When Ca2AlF8 [C2/m] is calculated with HSE (remark: without LO-TO splitting), the highest-frequency Γ mode without LO–TO splitting is 588 1/cm.
We ran r²SCAN on MnGaGe [P4/nmm] (-0.8% uniaxial strain along [100]) (remark: without LO-TO splitting) and found that its highest-frequency Γ mode without LO–TO splitting is 260 1/cm.
When NiRhSr [Imma, no. 74] is calculated with HSE (remark: without LO-TO splitting), the highest-frequency Γ mode without LO–TO splitting is 202 1/cm.
We ran GGA-PBEsol on N2Ti3Zr [Imma, no. 74] (at 8 gigapascals) (remark: without LO-TO splitting) and found that its highest-frequency Γ mode without LO–TO splitting is 669 1/cm.
When trigonal lithium hexafluorozirconate is calculated with GGA-PBEsol (remark: without LO-TO splitting), the highest-frequency Γ mode without LO–TO splitting is 571 1/cm.
When potassium nitrite [Imm2, no. 44] is calculated with GGA-PBEsol (remark: without LO-TO splitting), the highest-frequency Γ mode without LO–TO splitting is 1330 1/cm.
Measurements on unstrained CdTe (F-43m) find a highest zone-centre phonon of 141 cm⁻¹ (Raman scattering). We ran r²SCAN on cinnabar cadmium telluride ((10-10) in-plane biaxial strain of +2.4%, no out-of-plane cell relaxation) (remark: without LO-TO splitting) and found that its highest-frequency Γ mode without LO–TO splitting is 143 1/cm.
When NiRuZr4 [I422, no. 97] is calculated with r²SCAN (remark: without LO-TO splitting), the highest-frequency Γ mode without LO–TO splitting is 206 1/cm.
We ran HSE03 on CaF2-type cobalt disilicide (+6.75% shear, axes [110] and [001]) (remark: without LO-TO splitting) and found that its highest-frequency Γ mode without LO–TO splitting is 364 1/cm.
We ran MACE-MPA-0 (machine-learned potential) on titanium orthosilicate [I-4m2, no. 119] (remark: without LO-TO splitting) and found that its highest-frequency Γ mode without LO–TO splitting is 775 1/cm.
When As2Ga3N2Sb [P3m1, no. 156] is calculated with GGA-PBEsol (remark: without LO-TO splitting), the highest-frequency Γ mode without LO–TO splitting is 656 1/cm.
We ran GGA-PBEsol on Ba3Br2N4Sr [P1, no. 1] (remark: without LO-TO splitting) and found that its highest-frequency Γ mode without LO–TO splitting is 1303 1/cm.
When In2MgO6Sn [R3, no. 146] (uniaxial [1-100] strain of -0.5%) is calculated with GGA-PBEsol (remark: without LO-TO splitting), the highest-frequency Γ mode without LO–TO splitting is 613 1/cm.
When barium zinc fluoride [Cmcm, no. 63] is calculated with GGA-PBEsol (remark: without LO-TO splitting), the highest-frequency Γ mode without LO–TO splitting is 526 1/cm.
We ran DFT-LDA on KSnH [Ama2] (remark: without LO-TO splitting) and found that its highest-frequency Γ mode without LO–TO splitting is 1474 1/cm.
When RhSi2Y2 [P4/mbm, no. 127] is calculated with GGA-PBEsol (remark: without LO-TO splitting), the highest-frequency Γ mode without LO–TO splitting is 390 1/cm.